tetragonal lanthanum nickel oxide La2NiO4 [#139], biaxial ε∥ = +2%, (001) plane by DFT-LDA -> net magnetic moment 0.13 μB per atom
hexagonal Laves phase Mn2Co3Ge, biaxial ε∥ = -1%, (11-20) plane by HSE06 hybrid DFT -> density of states within about 0.4 eV of the Fermi level 0.307 states/eV per atom, spin polarisation near the Fermi level -14.39 %, largest spin moment on one atom 4.168 μB, energy relative to the unstrained cell 2.157 meV/atom, mean in-plane stress, positive in tension -2.758 GPa
tetragonal intermetallic Hf4MoGa [#124] by r2SCAN meta-GGA -> density of states within about 0.4 eV of the Fermi level 0.892 states/eV per atom, shear modulus (Hill average) 45.68 GPa, Young's modulus (Hill average) 122.5 GPa, elastic constant C11 185.2 GPa, elastic constant C12 112.3 GPa, elastic constant C13 95.93 GPa
CoRhAl6 [R3m] by SevenNet-0 (machine-learned potential) -> elastic constant C44 24.27 GPa, Poisson's ratio (Hill average) 0.363, longitudinal speed of sound in a polycrystal 5.429 km/s, transverse speed of sound in a polycrystal 2.521 km/s, elastic Debye temperature 341.1 K
orthorhombic GaO (gallium monoxide) [#44] by HSE06 hybrid DFT -> volume 15.5 Å³ per atom
α-chromium metal by r2SCAN meta-GGA -> lattice constant a 2.820 Å, density 7.700 g/cm³, mean distance to the nearest neighbour 2.442 Å, shortest distance from Cr to its first shell of neighbours 2.442 Å, longest distance from Cr to its first shell of neighbours 2.442 Å [measured: a = 2.87 Å (bcc, 298 K), density 7.19 g/cm³ (wrought metal)]
monoclinic Ti2Nb4Mo8AlAg [#12] by TM -> density of states within about 0.4 eV of the Fermi level 0.999 states/eV per atom
monoclinic BiSeBr (bismuth selenobromide) [#11], at the lattice parameters of BiSeI by HSE06+D3 -> calculated smallest direct gap 2.468 eV, median energy of the optical transitions 5.077 eV [measured: BiSeBr (Pnma): smallest direct gap 1.54 eV (film, room-temperature photoluminescence peak)]
MnFe2Co4Pt2 [P3m1], +1% biaxial strain in the (0001) plane by HISS (remark: doubtful: the cells may be in different spin or electronic states, so their differences needn't come from the stated change) -> density of states within about 0.2 eV of the Fermi level 0.263 states/eV per atom, spin polarisation near the Fermi level -16.14 %, largest spin moment on one atom 3.883 μB
InBiV2O8 [I-4] by r2SCAN meta-GGA -> mean electron effective mass 1.38 electron masses
Ge3Si3N8 [R3], -1.5% uniaxial strain along [0001] by DFT-LDA -> hole mass (harmonic mean over directions) 1.300 m_e
tetragonal intermetallic VAg6In [#123] by HSE06 hybrid DFT (remark: not the ground state; without LO-TO splitting) -> highest zone-center phonon frequency 181 cm⁻¹
trigonal intermetallic Pt2PdMn3 [#156] by DFT (PBEsol) (remark: not the ground state) -> bulk modulus 164 GPa
tetragonal intermetallic Ti7Ru [#139] by r2SCAN meta-GGA -> density of states within about 0.2 eV of the Fermi level 1.576 states/eV per atom
hexagonal intermetallic Zr5Tl [#189] by AM05 -> density of states within about 0.2 eV of the Fermi level 0.891 states/eV per atom
tetragonal intermetallic MgMnRu4Ga2 [#123], at a pressure of 7.5 GPa by DFT (PBEsol) -> density of states within about 0.2 eV of the Fermi level 0.800 states/eV per atom, spin polarisation near the Fermi level 8.06 %, largest spin moment on one atom 2.407 μB, magnetocrystalline anisotropy (positive for an easy axis) 0.014 meV/atom, magnetocrystalline anisotropy per volume (positive for an easy axis) 0.169 MJ/m³, orbital moment of the most magnetic element 0.029 μB